Q: What does hybrid DFT (HSE06) give for HfPtSe4 in #10 (pressure: 8 GPa)?
A: The calculated VBM–CBM gap is 0.00 eV.

Task: estimate the DFT-LDA result for BaPbSn2S4 in #12 (+1% isotropic strain within the (010) plane).
Answer: calculated VBM–CBM gap 0.80 eV

Q: What does HSE06@PBE give for ordered Cs0.5Rb1.5Se3 in #8 ((001)-plane biaxial strain: -4.5%, cell clamped out of plane)?
A: The calculated VBM–CBM gap is 1.26 eV.

Q: What does BLYP give for Co3NiSi8 in #221?
A: The calculated VBM–CBM gap is 0.00 eV.

Q: What does HSE06@PBE give for ordered RuGe0.25Si0.75 in #146 (+2% isotropic strain within the (0001) plane) (remark: doubtful: the step to a band edge, which was taken from another method's bands, may not hold here)?
A: The calculated VBM–CBM gap is 0.25 eV.

Q: What does hybrid DFT (HSE06) give for a 2D form of ordered WSe1.5Te0.5 (+1% in-plane biaxial strain)?
A: The calculated VBM–CBM gap is 1.78 eV.

Task: estimate the revPBE result for RuPd2Ni3Si3 in #38 (+3% isotropic strain within the (001) plane).
Answer: calculated VBM–CBM gap 0.00 eV

Task: estimate the PBE0@PBE result for MgGeN2 (magnesium germanium nitride) in #160 (+0.75% isotropic strain within the (0001) plane).
Answer: calculated VBM–CBM gap 2.04 eV
As measured, MgGeN2 (Pna21) has a band gap of 4.28 eV (film, optical transmittance).

Q: What does PBE0@PBE give for ordered GeS0.25Se0.5Te0.25 in #6 (+1.5% [100] uniaxial strain)?
A: The calculated VBM–CBM gap is 1.78 eV.

Task: estimate the HSE06@PBE result for h-magnesium oxide in #194.
Answer: calculated VBM–CBM gap 4.87 eV
In experiments on MgO (rock-salt, Fm-3m), the band gap is 7.8 eV (approximate).

Q: What does GW (G0W0@PBE) give for NiAs-type magnesium telluride in #194?
A: The calculated VBM–CBM gap is 1.45 eV.
Experiment gives MgTe (phase not stated) a band gap of 3.49 eV.

Task: estimate the DFT (PBEsol) result for 2H-silicon carbide in #186 (sheared by +0.75% between the [1-100] and [0001] axes).
Answer: calculated VBM–CBM gap 2.11 eV
In the lab, unstrained SiC (2H, P63mc) shows a band gap of 3.3 eV (298 K, indirect, approximate).

Task: estimate the GW (G0W0@PBE) result for LiSrGaP2 in #119 (+2% [110] uniaxial strain).
Answer: calculated VBM–CBM gap 1.15 eV

Q: What does GW (G0W0@LDA) give for LiCl in Pm-3m?
A: The calculated VBM–CBM gap is 6.73 eV.
Experiment gives LiCl (Fm-3m) a band gap of 9.4 eV.

Task: estimate the HSE06@PBE result for a 2D form of AlCl3 (aluminum chloride).
Answer: calculated VBM–CBM gap 7.12 eV

Q: What does HSE06@PBE give for ε-molybdenum trioxide?
A: The calculated VBM–CBM gap is 3.35 eV.
Measurements on MoO3 (Pnma) find a band gap of 2.9 eV (direct).

Task: estimate the GW (G0W0@PBEsol) result for Al3BN4 in P-43m (+2.4% biaxial strain in the (001) plane).
Answer: calculated VBM–CBM gap 4.39 eV

Task: estimate the DFT (r2SCAN) result for MnSiSb2 in #156 (+1.5% isotropic strain within the (0001) plane).
Answer: calculated VBM–CBM gap 0.00 eV

Q: What does HSE03 give for La2RuAlO6 in #123?
A: The calculated VBM–CBM gap is 0.00 eV.

Task: estimate the DFT (r2SCAN) result for HfCrN2 in #187 (same cell size and shape as HfMoN2) (remark: doubtful).
Answer: calculated VBM–CBM gap 0.00 eV

Q: What does DFT (r2SCAN) give for Hf3Si3N8 in #146?
A: The calculated VBM–CBM gap is 3.20 eV.

Task: estimate the DFT (PBEsol) result for Ti2VMn2Zn3 in #38 (+1% isotropic strain within the (001) plane) (remark: doubtful).
Answer: calculated VBM–CBM gap 0.00 eV

Q: What does GW (G0W0@PBEsol) give for ordered Mg0.5Zn0.5O in #59?
A: The calculated VBM–CBM gap is 4.34 eV.
Measurements on Mg0.5Zn0.5O (alloy) find a band gap of 4.5 eV (film).

Task: estimate the DFT (PBE) result for TiCoNiGa in #99 (same cell size and shape as TiCoNiAl).
Answer: calculated VBM–CBM gap 0.00 eV